First-principles data

We ran DFT (PBEsol) on the VWCN (112̄0) surface (R3m) (9.0 Å thick film) and found that its density of states within about 0.2 eV of the Fermi level is 0.569 states/eV per atom.
Experimentally, GeO2 (P3221) has a formation enthalpy of -550 kJ/mol, or -1.9 eV/atom (298 K, thermochemical tables). We ran DFT (PBE) on α-quartz germanium dioxide and found that its formation energy is -1.48 eV per atom.
When a neutral Si vacancy (site 4 of 4) in Si8CGe7 (P1) (32-atom cell, from the pure elements) is calculated with r2SCAN meta-GGA, the formation energy is 2.64 eV.
Experiment gives Al (Fm-3m) a mean surface energy of 0.98 J/m². When the (0001) surface of dhcp Al (P63/mmc) (7.1 Å film) is calculated with DFT (PBE), the surface energy is 0.79 J/m².
When the HfZrN₂ (112̄0) surface (P6̄m2) (4.8 Å thick film) is calculated with DFT (PBE), the surface energy is 2.44 J/m².
When tin replacing gallium (site 2 of 3) in InGaN₂ (Cm) (1-in-9 replacement) is calculated with DFT (PBE) (remark: doubtful: it includes the strain energy of another functional's geometry), the substitution energy is 1.44 eV.
When TiTaNb₂C₄ (P4mm) is calculated with r2SCAN meta-GGA, the lattice constant a is 3.147 Å, the lattice constant c is 8.859 Å, the density is 8.757 g/cm³, the mean distance to the nearest neighbour is 2.180 Å and the shortest distance between two atoms is 2.147 Å.
We ran DFT (PBEsol) on TiNb₃Ru₆Al₂ (P3̄m1) and found that its lattice constant a is 4.337 Å, its lattice constant c is 10.67 Å, its density is 9.432 g/cm³, its mean distance to the nearest neighbour is 2.646 Å and its shortest distance between two atoms is 2.636 Å.
When the Al₂CS (112̄0) surface (R3̄m) (9.6 Å thick film) is calculated with DFT (PBE), the mean distance to the nearest neighbour is 2.122 Å, the distance between the film's outermost nuclei is 8.428 Å and the shortest distance between two atoms is 1.969 Å.
We ran r2SCAN meta-GGA on the CsTaTe₃ (101̄0) surface (P6₃/mmc) (20.7 Å thick film) (remark: doubtful: it includes the strain energy of another functional's geometry) and found that its surface energy is 0.09 J/m².
When a two-dimensional structure of MnBi₂S₄ (R3̄m) (2L) is calculated with rev-vdW-DF2, the largest spin moment on one atom is 4.267 μB.
We ran DFT-LDA on the (110) surface of B2 CoFe (Pm-3m) (9.9 Å film) and found that its magnetic moment is 2.20 μB per atom.
We ran PET-MAD-S 1.6 (machine-learned potential) on KNa3Ga6 (I4mm) and found that its volume is 24.2 Å³ per atom.
When sulfur replacing chlorine in lithium tetrachlorozincate (I4₁/amd) (1-in-16 replacement) is calculated with PBE0 (remark: doubtful), the theoretical widest gap near the Fermi level is 3.830 eV, the net spin moment of the cell is 1 μB and the largest spin moment on one atom is 0.525 μB.
We ran MACE-MPA-0 (machine-learned potential) on the Pt₂GeSi (010) surface (Pmc2₁) (12.0 Å thick film) and found that its surface energy is 1.54 J/m².
We ran revPBE on a neutral vacant tungsten site in a sheet of WSeTe (36 atoms per supercell, pure elements as reference) (remark: doubtful: it includes the strain energy of another functional's geometry) and found that its formation energy is 3.76 eV.
As measured, TaS2 (P63/mmc) has a = 3.315, c = 12.06 Å (powder XRD) and a density of 6.86 g/cm³ (hexagonal). When 2H-TaS2 (P63/mmc) is calculated with PBE+D3(BJ), the lattice constant a is 3.301 Å, the lattice constant c is 11.71 Å, the density is 7.369 g/cm³, the mean distance to the nearest neighbour is 2.468 Å and the mean spacing of the layers is 5.854 Å.
We ran PW91 on the beta-gallium oxide (100) surface (12.1 Å thick film) and found that its ionization energy is 7.11 eV.
We ran HSE06@PBE on Ga₂AlAs₃ (P3m1) and found that its theoretical widest gap near the Fermi level is 1.436 eV and its theoretical gap between filled and empty levels is 1.436 eV.
When W₂TiMoSi₈ (P1̄) is calculated with DFT (PBE), the formation energy is -0.40 eV per atom.
When copper replacing germanium (site 1 of 2) in SnGe₂Sb₂Te₆ (Cm) (1-in-6 replacement) is calculated with rVV10, the density of states within about 0.4 eV of the Fermi level is 0.211 states/eV per atom.
We ran DFT (PBE) on Sr3CaSc2Ru2O12 (R3) and found that its largest spin moment on one atom is 1.947 μB and its energy of mixing from Sr2ScRuO6 and Ca2ScRuO6 in the R-3 structure is 5.031 meV/atom.
When a neutral vacant carbon site (3-fold site) in ScAl₃C₃ (P6₃/mmc) (56 atoms per supercell, pure elements as reference) is calculated with DFT-LDA (remark: doubtful: it includes the strain energy of another functional's geometry), the formation energy is 1.36 eV.
Experiment gives LiCoPO4 (olivine, orthorhombic, Pnma) an ordered moment of 3.54 μB (single crystal, for Co, 2 K, single-crystal neutron diffraction). We ran WC on lithium cobalt phosphate (I4̄) and found that its largest spin moment on one atom is 2.595 μB.